DFT results

We ran PBE on InScCdO₄ (R3m, no. 160) (-1.5% uniaxial strain parallel to [0001]) and found that its mean strain normal to the load axis is 0.416 %. We ran PBE+D3(BJ) on MoZrS₄ (P-6m2, no. 187) (+0.75% uniaxial strain parallel to [11-20]) and found that its lattice parameter c is 12.01 Å, its calculated density is 4.505 g/cc, its average distance from each atom to its closest neighbor is 2.483 Å, its shortest Zr–neighbor distance in the first coordination shell is 2.525 Å, its maximum first-shell bond length around zirconium is 2.527 Å and its mean strain normal to the load axis is -0.199 %. We ran WC on NiMnCoS₄ (Imma, no. 74) (remark: doubtful: it includes the strain energy of another functional's geometry) and found that its formation energy from the elements is -0.62 eV atom⁻¹. We ran PBEsol on Ag₃Li₃Cl₅Br (P3m1, no. 156) (remark: doubtful) and found that its direction-averaged hole mass mh (harmonic mean) is 0.887 m_e. When an ultrathin sheet of BiSbSe₂Te is calculated with PBEsol, the ionization energy is 5.67 eV. We ran LDA on Hf₂CB (R-3m, no. 166) and found that its formation energy from the elements is -0.72 eV atom⁻¹. When beta-cristobalite SiO2 (I-42d) (+1.5% biaxial strain in the (001) plane, other dimensions held) is calculated with PBE, the average distance from each atom to its closest neighbor is 1.626 Å, the shortest Si–neighbor distance in the first coordination shell is 1.626 Å and the maximum first-shell bond length around silicon is 1.626 Å. When V₃S₄Se₂ (P-3m1, no. 164) (+1% uniaxial strain parallel to [11-20]) is calculated with PBE+D3(BJ), the volume per atom is 17.1 A^3/atom. We ran HSE06 on AlBN2 (Cm) and found that its theoretical band gap Eg is 0.00 eV. When cubic barium zirconium oxide is calculated with LAK, the theoretical minimum vertical band gap is 4.073 eV. Measurements on BaZrO3 (Pm-3m) find a smallest direct gap of 4.89 eV (cubic perovskite, UV-visible transmittance). We ran optB88-vdW on Mo₂Ta₂SeTe₇ (Pm, no. 6) ((001)-plane biaxial strain: +2.25%) and found that its theoretical band gap Eg is 0.00 eV. When rock-salt lead monoselenide is calculated with GFN1-xTB (tight binding), the energy relative to the Cmcm phase is 12.32 meV per atom. When Al2SbBi (R3m) is calculated with PBEsol+D3, the theoretical minimum vertical band gap is 0.497 eV. When silicon(IV) sulfide (P2₁/c, no. 14) is calculated with PBE+D3(BJ), the minimum optical phonon frequency ω_min at the Γ point (imaginary modes negative) is 80.43 1/cm, the relative permittivity εr (electronic contribution, averaged over directions) is 4.798 and the direction-averaged n(0) is 2.190. When WNbTa₄CN₅ (Pm, no. 6) (+2.25% uniaxial strain parallel to [010]) is calculated with SevenNet-0 (machine-learned potential), the volume per atom is 11.5 A^3/atom. We ran MACE-MPA-0 (machine-learned potential) on SnSi2Ge3 (Imm2) and found that its Debye temperature from elastic constants is 299.1 K. When SrPbTi2O6 (P4/mmm) is calculated with HSE06, the theoretical band gap Eg is 3.25 eV. As measured, Pb0.5Sr0.5TiO3 (alloy) has an optical gap of 3.55 eV (film). When PtHfSe₄ (P2/m, no. 10) ((100)-plane biaxial strain: +1%) is calculated with GW (G0W0 from PBE), the theoretical minimum vertical band gap is 1.228 eV. When SnPt₂Si (Pmc2₁, no. 26) is calculated with PBEsol, the volume per atom is 17.4 A^3/atom. We ran PBEsol on NbTiCa₂O₆ (P4/mmm, no. 123) and found that its volume per atom is 12.0 A^3/atom. We ran LDA on an ultrathin sheet of Sn₂SiGeSe₈ (in-plane strain: +1.2%, biaxial) and found that its theoretical band gap Eg is 0.18 eV. When rock-salt aluminium nitride is calculated with HSE06@PBE, the theoretical band gap Eg is 6.00 eV. Measurements on AlN (P63mc) find a band gap of 6.02 eV. We ran PBE on Ta₂SnPtSe₈ (P3m1, no. 156) and found that its N(E) within ~0.4 eV of EF is 0.330 states/eV per atom. When Al₄PAs₃ (Amm2, no. 38) is calculated with PBEsol, the maximum first-shell bond length around aluminum is 2.463 Å. When SnSi3O8 (Cmmm) (+2.25% shear strain between [010] and [001]) is calculated with GLLB-SC, the direction-averaged hole mass mh (harmonic mean) is 1.720 m_e. We ran AM05 on LaLuAl2O6 (Fm-3m) (remark: doubtful: it includes the strain energy of another functional's geometry) and found that its formation energy from the elements is -3.25 eV atom⁻¹. When HgTlPt₂Mg₂Si₂ (P3m1, no. 156) ((0001)-plane biaxial strain: +0.8%) is calculated with PBE, the lattice parameter a is 4.239 Å, the lattice parameter c is 21.60 Å, the calculated density is 8.890 g/cc, the average distance from each atom to its closest neighbor is 2.683 Å, the shortest Tl–neighbor distance in the first coordination shell is 3.181 Å and the maximum first-shell bond length around thallium is 3.786 Å. When tetragonal barium dioxide is calculated with SevenNet-0+D3(BJ) (machine-learned potential), the volume per atom is 17.0 A^3/atom. When BaO2 (I4/mmm) is measured, the volume is 16.52 Å³/atom (diffraction). When ScInN2 (Amm2) is calculated with PBE, the lattice parameter a is 4.610 Å, the lattice constant b is 4.611 Å, the lattice parameter c is 13.84 Å, the calculated density is 6.358 g/cc and the average distance from each atom to its closest neighbor is 2.263 Å. When 1T-titanium(IV) selenide is calculated with PBE+D3(BJ), the (ρλ)_ab is 25.16 10⁻¹⁶ Ω m² and the c-axis resistivity scaling figure of merit (ρ0λ) is 50.20 10⁻¹⁶ Ω m². We ran rev-vdW-DF2 on ZrSn4S8Se2 (P3m1) and found that its direction-averaged hole mass mh (harmonic mean) is 0.563 m_e. We ran PET-OMat-S+D3(BJ) (machine-learned potential) on InGa3Sb4 (P-4m2) and found that its volume per atom is 30.3 A^3/atom.